Calculations on Ba2SiSe4 (P21/m) with DFT-HSE06 yield a calculated band-gap energy of 3.25 eV.
Calculations on titanium aluminum carbide 312 (P6_3/mmc) with DFT-r2SCAN yield an E_f of -0.88 eV per atom.
Calculations on the (10-12) surface plane of nickel gallium antimonide (Ni3GaSb) (P-6m2) (treated as non-magnetic) with DFT-r2SCAN yield an E_surf of 1.57 J/m2.
Calculations on Au grown on +2%-strained Pd(100) at 365 K and a deposition rate of 0.2 ML/s with PBE hop and exchange barriers with kinetic Monte Carlo yield a fraction of atoms intermixed into the seed by exchange of 0.3 %.
Calculations on doped InP (3e16 cm⁻³, 1.4 µm thick) with VASP (mBJ) yield a V_BD of 54.2 V, a log10 of the tunneling current density at breakdown of -13.3 A/cm², an electron ionization threshold energy of 3.29 eV, a drift velocity of electrons at the breakdown electric field of 0.533 10⁷ cm/s and an electric field for a hole ionisation coefficient of 10⁴ cm⁻¹ of 0.437 MV/cm.
Calculations on the (0001) surface of Nb2In2C (R-3m) with PET-MAD (on structures that it relaxed, not DFT) yield a dissociative adsorption barrier of gas-phase H2 (MLIP, on MLIP-relaxed structures) of 0.86 eV.
Calculations on Si: silicon with 3 C, 1 O and 1 H added, in charge state −1, structure 7e0282 with DFT-r2SCAN yield an energy relative to the starting structure of -3.33 eV.
With our DFT code (PBEsol), we obtain for MoTe2: monolayer MoTe2 with 1 N, 1 O and 1 H added, and 1 Mo removed, structure 5be29d an energy relative to the starting structure of 0.63 eV.
With DFT-r2SCAN, we obtain for rock-salt lanthanum antimonide an average volume per atom of 35.3 Å³/atom. In experiments on it, the volume is 33.93 Å³/atom (diffraction).
Calculations on chalcopyrite zinc silicon arsenide with DFT-HSE06 yield a calculated direct gap E_g^dir of 1.78 eV, a mass per unit volume of 4.66 g/cm3 and a formation energy ΔE_cp relative to the most competing phases of -101 meV atom⁻¹. When it is measured, the smallest direct gap is 2.13 eV (chalcopyrite, 298 K) and the density is 4.7 g/cm³ (chalcopyrite).
With our DFT code (LDA), we obtain for the HKMG stack (TiC gate, 1.9 nm HfO2 HK, 0.7 nm SiO2 IL, contact plane containing 4 Al, O plane containing 3 N) a threshold voltage V_th of 0.0587 V, a log₁₀(J_gate) of -3.27 A/cm², a channel charge density of 9.91 10¹²/cm², an effective work function of 4.26 eV and an interface separation work (W_sep) of 6.40 J/m2.
Calculations on LiPN2 (I-42d) with DFT-r2SCAN yield an E_f of -0.96 eV per atom.
With VASP (RPBE), we obtain for Pt/Os(0001) (ε = −2%, T = 25 °C, p = 1000 Pa) a lowest energy of exchange with the subsurface layer of 0.64 eV, an E_a(O + H) of 0.99 eV, a forward activation energy of the OH + H step of 0.68 eV and a log10 of the time to clean the surface in seconds of 2.56.
With DFT-r2SCAN, we obtain for Sr2BN2F (Pnma) an average volume per atom of 16.4 Å³/atom. In the lab, Sr2BN2F (Pnma) shows a volume of 16.40 Å³/atom (diffraction).
Calculations on calcite CaCO3 (R-3c) with evGW0 yield a calculated band-gap energy of 9.25 eV.
Calculations on zinc diarsenide (C222_1) with r²SCAN+rVV10 yield an average volume per atom of 23.9 Å³/atom. Experimentally, ZnAs2 (P21/c) has a volume of 23.29 Å³/atom (diffraction).
Calculations on the Gd-Mg-Ni-Cd compound Gd2Mg2Ni2Cd (Cmmm) with DFT-r2SCAN yield a largest atomic magnetic moment of 7.08 μB, a magnetic polarization J of 0.00 T, an unsigned degree of spin polarisation at E_F of 0.0 % and an energy change from FM to the most stable non-FM ordering of -12 meV per magnetic atom.
Calculations on a neutral Se vacancy in LiCu2VSe4 (P-42m) with r²SCAN+rVV10 yield a change in net magnetic moment per vacancy of 0.00 μB.
Calculations on calcium ferrite-type NaScHfO4 with DFT-r2SCAN yield an E_f of -3.39 eV per atom.
Calculations on cesium rubidium platinum germanide (CsRbPtGe) (P2_1/m) with r²SCAN+rVV10 yield a mass per unit volume of 5.51 g/cm3, a formation energy ΔE_cp relative to the most competing phases of 19 meV atom⁻¹, a cohesive energy E_c of 3.26 eV per atom and a DOS(E_F) of 0.33 per eV per atom.
With DFT-r2SCAN, we obtain for the Ca-Ag-Al compound CaAgAl2 (Cmcm) an E_f of -0.32 eV per atom.
With DFT-r2SCAN, we obtain for TcPt3B (P3m1) an E_f of -0.12 eV per atom.
Calculations on the (0001) surface plane of Ba-Rh compound Ba2Rh (P-3m1) with DFT-PBE yield a work function φ of 2.04 eV.
With DFT-HSE06, we obtain for sodium lutetium oxide (NaLuO2) (P6_3mc) a calculated band-gap energy of 5.45 eV.